Compound; Symmetry; System; Theory; Remark; Result; measured
D022 MoNi3; -; -; HSE06 hybrid DFT; -; cell volume per atom 11.4 Å^3/atom; MoNi3 (Pmmn): volume = 11.90 Å³/atom (diffraction)
wurtzite ZnO; P63mc; +1% axial strain in the [11-20] direction; r2SCAN meta-GGA; -; computed band gap Eg 1.22 eV; unstrained ZnO (wurtzite, P63mc): band gap = 3.37 eV
monoclinic ScSbS2; C2/c; -; SevenNet-0 (machine-learned potential); -; lowest optical phonon frequency at Γ (imaginary shown as negative) -83.34 cm⁻¹; -
rhombohedral K2BaSnI6; R3; -; r2SCAN meta-GGA; -; electron band mass 0.90 m0; -
PoCl; C2/m; -; HSE06+D3(BJ); -; cell volume per atom 29.1 Å^3/atom; -
RbNaSc2S4; P-6m2; -; PET-OMAD-S (machine-learned potential); -; "polycrystalline shear modulus in the Voigt-Reuss-Hill approximation 30.26 GPa; E_VRH 76.07 GPa; stiffness matrix element C11 100.6 GPa; stiffness matrix element C12 30.49 GPa; stiffness matrix element C13 27.71 GPa; stiffness matrix element C33 96.20 GPa"; -
orthorhombic Al2PTaO8; Cmmm; -; r2SCAN meta-GGA; -; computed band gap Eg 1.95 eV; -
hexagonal ordered Hg0.5Zn0.5Se; P63mc; -; PET-OMAD-S (machine-learned potential); -; "stiffness matrix element C44 18.31 GPa; ν_VRH 0.340; vL (polycrystal) 3.434 km s⁻¹; S-wave velocity of the polycrystalline material 1.693 km s⁻¹; θD from elastic constants 192.4 K"; -
CoCu2In; P4/mmm; on the lattice of PdCu2In; SCAN; -; "density of states within about 0.2 eV of the Fermi energy 0.323 states/eV per atom; mean Fermi speed 8.023 10⁵ m/s; spin polarization P close to the Fermi level -7.71 %; maximum spin magnetic moment on a single atom 1.878 Bohr magnetons"; -
rhombohedral Pb3ZnSnTe5; R3m; -; r2SCAN meta-GGA; doubtful: the gap is so narrow that the bands may be crossed or inverted; computed lowest direct bandgap 0.693 eV; -
trigonal In4Al2AsP5; P3m1; -; PET-MAD-S 1.6 (machine-learned potential); -; cell volume per atom 24.3 Å^3/atom; -
orthorhombic MnNiO2; Cmmm; at 12 gigapascals; DFT (PBEsol); -; computed band gap Eg 0.00 eV; -
SnPbGe4; Imm2; +4.5% shear strain between [010] and [100]; HSE06 hybrid DFT; -; lowest optical phonon frequency at Γ (imaginary shown as negative) 35.19 cm⁻¹; -
rhombohedral Zr2AlN; R3m; cell parameters taken from Zr2GaN; DFT (PBEsol); -; room-temperature resistivity 23.4 μΩ-cm; -
monoclinic NbOClBr2; C2; -; HSE06+D3(BJ); -; cell volume per atom 24.5 Å^3/atom; -
tetragonal CsBe4P3; P4/mmm; at 8 gigapascals; HSE06 hybrid DFT; -; "a-axis lattice constant 3.554 Å; length of lattice vector c 9.579 Å; ρ 3.594 g/cm^3; average nearest-neighbour interatomic distance 2.291 Å; minimum first-shell distance around Be 2.116 Å; distance from Be to its farthest first-shell neighbor 2.729 Å"; -